First-principles data

Crystal  Symmetry  System  Theory  Volume [Å³ per atom]  lab value
MgGa₂GeN₄  I-4, No. 82  +0.75% (001) biaxial strain  PET-OMat-S (machine-learned potential)  12  -
MnAl₂O₄ spinel  -  -0.8% (001) biaxial strain  SevenNet-0 (machine-learned potential)  10  -
HVO₂  Cmcm, No. 63  -  r²SCAN  9  -
PtPdNi₂Ge₄  Pm, No. 6  -  PBE  15  -
ordered Ga₀.₂Al₀.₈Sb  R3m, No. 160  -  LDA  28  -
MnFe₇B₄  Cmm2, No. 35  -1.2% (001) biaxial strain  PBEsol  8  -
HfW₃C₂  P6₃/mmc, No. 194  -2% (0001) biaxial strain  PBEsol  13  -
PbZnTe₂  I4/mcm, No. 140  at a pressure of 8 GPa  PBEsol  24  -
B1 AgCl  -  +1.5% uniaxial strain parallel to [110]  PBEsol+D3  20  unstrained AgCl (Fm-3m): volume 21.33 Å³/atom (diffraction)
MoCo  P4/mmm, No. 123  -  PBE  13  -
NiZnSe₂  R-3m, No. 166  -2.4% (0001) biaxial strain  PBEsol  16  -
Ta₅TiC₆  Cmmm, No. 65  -  MACE-MPA-0 (machine-learned potential)  11  -
MgCuPCl  Pmm2, No. 25  at a pressure of 6 GPa  LDA  18  -
CuAu-ordered GaAlAs2  P-4m2  -  LDA  22  -
ordered In₀.₅Ga₀.₅Se  R3m, No. 160  +4.5% uniaxial strain parallel to [1-100]  LDA  26  -
ordered PtNiGa₁.₅Al₁.₅  Pm, No. 6  +1.5% (001) biaxial strain  RPBE  16  -
GaScAl₂O₆  R3, No. 146  -1.6% (11-20) biaxial strain  MACE-MPA-0 (machine-learned potential)  10  -
Si₅C₃  Pm, No. 6  +2% uniaxial strain parallel to [100]  rev-vdW-DF2  13  -
TiNbSiGe  Pmm2, No. 25  -1% (001) biaxial strain  PBEsol  15  -
Mo8N5  Cmmm  -  PBE  12  -
Hf₂S₃O  P2₁, No. 4  +1.2% (001) biaxial strain  PET-MAD-S 1.6 (machine-learned potential)  19  -
Sc₃AlO₆  R3, No. 146  -  MACE-MPA-0 (machine-learned potential)  11  -
Si  Ia-3, No. 206  -2% (001) biaxial strain  PET-OMAD-S (machine-learned potential)  18  unstrained Si (Ia-3): volume 18.26 Å³/atom (diffraction)
SrHgPBr  Pmm2, No. 25  +2% uniaxial strain parallel to [010]  PBE+D3(BJ)  30  -
V₇WCN₅  Amm2, No. 38  -  PBE  10  -
2H-WSe2  P63/mmc  -3% uniaxial strain along [0001]  PET-OMat-S+D3(BJ) (machine-learned potential)  19  unstrained WSe2 (P63/mmc): volume 20.15 Å³/atom (diffraction)
TiAlAs  Fdd2, No. 43  +1.2% (001) biaxial strain  r²SCAN  16  -
Cu₂AuAg  Pmm2, No. 25  +1% (001) biaxial strain  EAM (force field)  15  -
VMn₄Al₈  I4/mmm, No. 139  -  PBE  14  -
B2 CsBr  -  at a pressure of 2 GPa  SCAN  36  -
NiCdGe8  C222  -  PBEsol  18  -
BiTaO₄  Cmc2₁, No. 36  -0.75% uniaxial strain parallel to [100]  SevenNet-l3i5+D3(BJ) (machine-learned potential)  14  unstrained BiTaO4 (Pnna): volume 13.72 Å³/atom (diffraction)